{"formula": "Mg₃AsBi", "sg": "Cmme", "case": "at a pressure of 1 GPa", "xc": "DFT-PBE", "a-axis length [Å]": 8.306, "b [Å]": 9.878, "c lattice constant [Å]": 6.482, "D_calc [g/cc]": 4.457, "average distance from each atom to its closest neighbor [Å]": 2.709, "shortest Bi–X distance (X in the first shell) [Å]": 2.939}
{"formula": "magnesite (MgCO3)", "sg": "R-3c", "experiment": "a = 4.663, c = 15.015 Å (magnesite), density 3.05 g/cm³ (magnesite, approximate specific gravity of mineral)", "xc": "DFT-PBE", "a-axis length [Å]": 4.685, "c lattice constant [Å]": 15.18, "D_calc [g/cc]": 2.912, "average distance from each atom to its closest neighbor [Å]": 1.463, "shortest C–X distance (X in the first shell) [Å]": 1.297, "d_max from C to its first coordination shell [Å]": 1.297}
{"formula": "Sc2InGaO6", "sg": "R3", "case": "+0.5% biaxial strain in the (0001) plane", "xc": "DFT-PBE", "a-axis length [Å]": 5.360, "c lattice constant [Å]": 14.26, "D_calc [g/cc]": 5.203, "average distance from each atom to its closest neighbor [Å]": 2.043, "shortest Sc–X distance (X in the first shell) [Å]": 2.066, "d_max from Sc to its first coordination shell [Å]": 2.208}
{"formula": "K₂PNO₆", "sg": "Pm", "xc": "DFT-PBEsol", "a-axis length [Å]": 4.542, "b [Å]": 5.628, "c lattice constant [Å]": 6.984, "D_calc [g/cc]": 2.121, "average distance from each atom to its closest neighbor [Å]": 1.632, "conventional-cell β [°]": 106.0}
{"formula": "zinc silicate-II", "experiment": "a = 7.007, c = 6.464 Å (diffraction structure refinement); Zn2SiO4 (willemite, R-3): density 4 g/cm³ (specific gravity)", "xc": "DFT-PBE", "a-axis length [Å]": 7.123, "c lattice constant [Å]": 6.518, "D_calc [g/cc]": 4.476, "average distance from each atom to its closest neighbor [Å]": 1.751, "shortest Zn–X distance (X in the first shell) [Å]": 1.990, "d_max from Zn to its first coordination shell [Å]": 1.994}
{"formula": "MgFeO₂ (magnesium iron oxide)", "sg": "Pmmm", "case": "(001)-plane biaxial strain: +0.5%", "xc": "DFT-PBE", "a-axis length [Å]": 2.986, "b [Å]": 3.111, "c lattice constant [Å]": 4.266, "D_calc [g/cc]": 4.699, "average distance from each atom to its closest neighbor [Å]": 2.133, "shortest O–X distance (X in the first shell) [Å]": 2.133}
{"formula": "W3AlC2", "sg": "P63/mmc", "case": "-2.4% uniaxial strain along [0001]", "xc": "DFT-PBEsol", "a-axis length [Å]": 3.058, "c lattice constant [Å]": 18.09, "D_calc [g/cc]": 13.66, "average distance from each atom to its closest neighbor [Å]": 2.220, "shortest Al–X distance (X in the first shell) [Å]": 2.763, "d_max from Al to its first coordination shell [Å]": 3.058}
{"formula": "SbVS4", "sg": "P3m1", "case": "-1% biaxial strain in the (0001) plane", "xc": "PBE+D3(BJ)", "a-axis length [Å]": 3.434, "c lattice constant [Å]": 11.53, "D_calc [g/cc]": 4.247, "average distance from each atom to its closest neighbor [Å]": 2.488, "shortest Sb–X distance (X in the first shell) [Å]": 2.578, "d_max from Sb to its first coordination shell [Å]": 2.578}
{"formula": "HfTa₂NbC₄ (hafnium tantalum niobium carbide)", "sg": "Cmmm", "case": "uniaxial strain ε = +3% along [100]", "xc": "DFT-PBE", "a-axis length [Å]": 6.581, "b [Å]": 8.995, "c lattice constant [Å]": 3.160, "D_calc [g/cc]": 12.10, "average distance from each atom to its closest neighbor [Å]": 2.245, "shortest Hf–X distance (X in the first shell) [Å]": 2.264}
{"formula": "Tl₃ClBr₂", "sg": "P-6m2", "xc": "DFT-PBE", "a-axis length [Å]": 4.586, "c lattice constant [Å]": 12.28, "D_calc [g/cc]": 6.003, "average distance from each atom to its closest neighbor [Å]": 3.329, "shortest Cl–X distance (X in the first shell) [Å]": 3.282, "d_max from Cl to its first coordination shell [Å]": 3.282}
{"formula": "TiWN2", "sg": "R-3m", "xc": "DFT-PBEsol", "a-axis length [Å]": 2.980, "c lattice constant [Å]": 15.02, "D_calc [g/cc]": 11.20, "average distance from each atom to its closest neighbor [Å]": 2.112}
{"formula": "GaAl₂N₃ (gallium aluminum nitride)", "sg": "P3m1", "xc": "DFT-PBEsol", "a-axis length [Å]": 3.136, "c lattice constant [Å]": 15.18, "D_calc [g/cc]": 4.258, "average distance from each atom to its closest neighbor [Å]": 1.904}
{"formula": "SrHfC₃N₆", "sg": "R3", "xc": "DFT-PBEsol", "a-axis length [Å]": 6.474, "c lattice constant [Å]": 14.49, "D_calc [g/cc]": 3.659, "average distance from each atom to its closest neighbor [Å]": 1.436, "shortest N–X distance (X in the first shell) [Å]": 1.226, "d_max from N to its first coordination shell [Å]": 1.232}
{"formula": "Sc₅AlN₆ (scandium aluminum nitride)", "sg": "C2/m", "xc": "DFT-PBE", "a-axis length [Å]": 16.31, "b [Å]": 3.144, "c lattice constant [Å]": 5.461, "D_calc [g/cc]": 4.218, "average distance from each atom to its closest neighbor [Å]": 2.200, "conventional-cell β [°]": 109.2}
{"formula": "WSeTe", "sg": "P6₃mc", "case": "(0001)-plane biaxial strain: -1.5%", "xc": "PBE+D3(BJ)", "a-axis length [Å]": 3.336, "c lattice constant [Å]": 13.32, "D_calc [g/cc]": 10.10, "average distance from each atom to its closest neighbor [Å]": 2.594, "shortest Te–X distance (X in the first shell) [Å]": 2.711, "d_max from Te to its first coordination shell [Å]": 2.711}
{"formula": "Pb₂Cd₂SSe₃", "sg": "Pm", "xc": "DFT-PBE", "a-axis length [Å]": 7.239, "b [Å]": 4.185, "c lattice constant [Å]": 7.239, "D_calc [g/cc]": 7.288, "average distance from each atom to its closest neighbor [Å]": 2.875, "conventional-cell β [°]": 109.4}